Simulation summary

AlCuAgNi in Pmmm, +2% (001) biaxial strain by DFT-r2SCAN => lattice constant a 3.588 Å, lattice constant b 3.858 Å, lattice constant c 3.861 Å, density 7.987 g/cm³, mean distance to the nearest neighbour 2.634 Å, shortest distance from Ni to its first shell of neighbours 2.634 Å
hafnium sesquioxide (Hf2O3) in C2/m by DFT-r2SCAN => lattice constant a 5.376 Å, lattice constant b 9.167 Å, lattice constant c 5.426 Å, density 10.46 g/cm³, mean distance to the nearest neighbour 2.135 Å, β of the conventional cell 105.8 °
RuMo3Nb4 in Pmmm by DFT-r2SCAN => lattice constant a 3.198 Å, lattice constant b 4.535 Å, lattice constant c 9.079 Å, density 9.594 g/cm³, mean distance to the nearest neighbour 2.761 Å, shortest distance from Nb to its first shell of neighbours 2.746 Å
IrCr5 in P4/mmm, +1.5% (001) biaxial strain by DFT-PBEsol => lattice constant a 2.858 Å, lattice constant c 8.713 Å, density 10.55 g/cm³, mean distance to the nearest neighbour 2.449 Å, shortest distance from Cr to its first shell of neighbours 2.407 Å, longest distance from Cr to its first shell of neighbours 2.858 Å
TaLaBa2O6 in C2/m by DFT-HSE06 => lattice constant a 10.51 Å, lattice constant b 6.084 Å, lattice constant c 6.148 Å, density 7.133 g/cm³, mean distance to the nearest neighbour 2.176 Å, β of the conventional cell 125.1 °
AlTi4GeC2 in P-6m2 by DFT-r2SCAN => lattice constant a 3.072 Å, lattice constant c 13.31 Å, density 4.808 g/cm³, mean distance to the nearest neighbour 2.288 Å
MgHg3CdTe5 in R3m, pressurized to 1.5 GPa by DFT-HSE06 => lattice constant a 4.580 Å, lattice constant c 55.86 Å, density 6.757 g/cm³, mean distance to the nearest neighbour 2.795 Å, shortest distance from Hg to its first shell of neighbours 2.805 Å, longest distance from Hg to its first shell of neighbours 2.815 Å
In6BaSi2 in P4/mmm by DFT-r2SCAN (remark: doubtful: the k-mesh, or the interpolation on it, may be too coarse) => lattice constant a 4.699 Å, lattice constant c 10.60 Å
BiSrO3 in P21/c by DFT-r2SCAN => lattice constant a 5.957 Å, lattice constant b 6.140 Å, lattice constant c 10.38 Å, density 7.355 g/cm³, mean distance to the nearest neighbour 2.225 Å, β of the conventional cell 125.0 °; vs experiment: a = 5.948 Å (diffraction refinement in P21/n, on the paper's own axes)
NiAu6V in P4/mmm by DFT-r2SCAN => lattice constant a 4.035 Å, lattice constant c 8.094 Å, density 16.27 g/cm³, mean distance to the nearest neighbour 2.833 Å
PbCdF4 in P4/mmm, at 5 GPa by DFT-HSE06 => lattice constant a 3.913 Å, lattice constant c 5.694 Å, density 7.537 g/cm³, mean distance to the nearest neighbour 2.376 Å, shortest distance from F to its first shell of neighbours 2.354 Å, longest distance from F to its first shell of neighbours 2.767 Å
Sn2Nb in Fddd by DFT-r2SCAN => lattice constant a 5.689 Å, lattice constant b 9.889 Å, lattice constant c 19.21 Å, density 8.122 g/cm³, mean distance to the nearest neighbour 2.893 Å, shortest distance from Sn to its first shell of neighbours 2.871 Å; vs experiment: a = 5.626, b = 9.874, c = 19.116 Å (diffraction, on the paper's own axes), density = 8.08 g/cm³
Au2ScLuBa2Te6 in C2/m by DFT-PBEsol => lattice constant a 14.65 Å, lattice constant b 4.354 Å, lattice constant c 11.11 Å, density 7.751 g/cm³, mean distance to the nearest neighbour 2.897 Å, β of the conventional cell 90.80 °
C40 tantalum digermanide by DFT-r2SCAN => lattice constant a 4.971 Å, lattice constant c 6.742 Å, density 11.26 g/cm³, mean distance to the nearest neighbour 2.659 Å, shortest distance from Ta to another atom 2.674 Å; vs experiment: a = 4.943 Å (CrSi2 type), density = 11.392 g/cm³ (CrSi2 type, X-ray density)
PuRh2Si2 in I4/mmm by DFT-PBEsol (remark: not the ground state) => lattice constant a 3.990 Å, lattice constant c 10.06 Å, density 10.49 g/cm³, mean distance to the nearest neighbour 2.519 Å, shortest distance from Si to its first shell of neighbours 2.381 Å, longest distance from Si to its first shell of neighbours 2.434 Å
Ga3Ca3Si2SbO14 in P321, +3% (0001) biaxial strain by DFT-HSE06 => lattice constant a 8.374 Å, lattice constant c 4.889 Å, density 4.091 g/cm³, mean distance to the nearest neighbour 1.827 Å, shortest distance from Ga to its first shell of neighbours 1.836 Å, longest distance from Ga to its first shell of neighbours 1.870 Å